Simulation summary

Calculations on ordered Sn₀.₇₅Ge₀.₂₅O₂ [Pmm2, #25] with HSE06@PBE yield a computed band gap of 2.62 eV.

With DFT-PBEsol, we obtain for NbW [Imma, #74] a computed band gap of 0.00 eV.

Calculations on Ag₂Br₂ClIIn₂ [P4mm, #99] with DFT-PBEsol yield a computed band gap of 1.03 eV.

Calculations on GaInO₃ [R3c, #161] with DFT-PBE yield a computed band gap of 1.49 eV. Experimentally, GaInO3 (β-Ga2O3 type, C2/m) has a band gap of 3.3 eV (approximate).

With DFT (LDA), we obtain for cubic perovskite O₃PbSn [Pm-3m, #221] a computed band gap of 0.84 eV. Measurements on O3PbSn (Fd-3m) find a band gap of 2.8 eV (powder, UV-vis diffuse reflectance).

Calculations on CdCs₂O₆Se₂ [R-3m, #166] ((10-10) plane strained biaxially by -0.75%) with HSE06@PBE yield a computed band gap of 5.56 eV.

With DFT-PBE, we obtain for 3R-WS2 [R3m] a computed band gap of 1.01 eV. Experiment gives it an optical gap of 2.07 eV (3R).

Calculations on CoCu [P-6m2, #187] ((10-10) plane strained biaxially by +0.8%) with WC yield a computed band gap of 0.00 eV.

Calculations on GeN₄Si₂ [P2₁/m, #11] ((010) plane strained biaxially by +1%) with HSE06@PBE yield a computed band gap of 5.06 eV.

With DFT-r2SCAN, we obtain for CrMoN₂ [P-3m1, #164] ((0001) plane strained biaxially by -1.2%) (remark: doubtful) a computed band gap of 0.00 eV.

With DFT-PBE, we obtain for CN₃Nb₂W₂ [Cmmm, #65] a computed band gap of 0.00 eV.

With DFT (LDA), we obtain for CuNb [P6₃/mmc, #194] a computed band gap of 0.00 eV.

With GW (G₀W₀@PBE), we obtain for antifluorite K₂Se [Fm-3m, #225] ((001) plane strained biaxially by -1.5%) a computed band gap of 3.85 eV.

Calculations on ordered Ga₀.₅Sc₀.₅N [P3m1, #156] (at the lattice parameters of GaAlN₂) with DFT-HSE06 yield a computed band gap of 4.45 eV.

Calculations on NaAgH2O2 [Pma2] with DFT-PBE yield a computed band gap of 1.42 eV.

Calculations on Sc2GaAlN4 [P3m1] (at 3 GPa) with DFT-HSE06 yield a computed band gap of 3.69 eV.

Calculations on ordered AlSb₀.₂As₀.₈ [R3m, #160] with DFT-HSE06 yield a computed band gap of 1.25 eV.

With PBE+D3(BJ), we obtain for HfSSe [P3m1, #156] (uniaxially strained by +2% along [11-20], zero transverse strain) a computed band gap of 0.61 eV.

With PBE+D3(BJ), we obtain for a sheet of BiSbSe₂Te (uniaxial Δa/a_0 = +4% at fixed transverse dimensions, with a the shortest lattice vector) a computed band gap of 0.71 eV.

With DFT-PBEsol, we obtain for Li2RhGa [F-43m] (+1.5% biaxial strain in the (001) plane) a computed band gap of 0.00 eV.

With GW (G₀W₀@PBEsol), we obtain for CsKHfF6 [P3m1] a computed band gap of 10.70 eV.

With DFT-r2SCAN, we obtain for As₃Ga₅InP₃ [P3m1, #156] a computed band gap of 0.68 eV.

With PBE0, we obtain for B3 AlP a computed band gap of 3.09 eV. As measured, it has a band gap of 2.43 eV.

With DFT-PBE, we obtain for LiZrNbAg [Pmm2] a computed band gap of 0.00 eV.

With PW91, we obtain for Mo4FeCoB4 [P4/m] (-1% biaxial strain in the (110) plane) a computed band gap of 0.00 eV.

With DFT-PBE, we obtain for Co₃Fe₃Ni₄ [P4mm, #99] (+1% [001] uniaxial strain) a computed band gap of 0.00 eV.

With DFT-PBE, we obtain for GeSi3C [R3m] (+1.2% biaxial strain in the (0001) plane) a computed band gap of 0.00 eV.

With HSE06@PBE, we obtain for a sheet of H₆Na₂O₆Sn a computed band gap of 5.70 eV.

Calculations on C₂SiTi [P6₃mc, #186] (+1.5% [0001] uniaxial strain) with DFT-PBE yield a computed band gap of 1.17 eV.

With DFT-r2SCAN, we obtain for Ge3Si [P-4m2] a computed band gap of 0.55 eV.

With HSE06@PBE, we obtain for As₂Be₂Mg [P-3m1, #164] a computed band gap of 0.94 eV.

With PBE+D3(BJ), we obtain for TaMo3S6Se2 [Imm2] (+2% uniaxial strain along [100], other dimensions held) a computed band gap of 0.00 eV.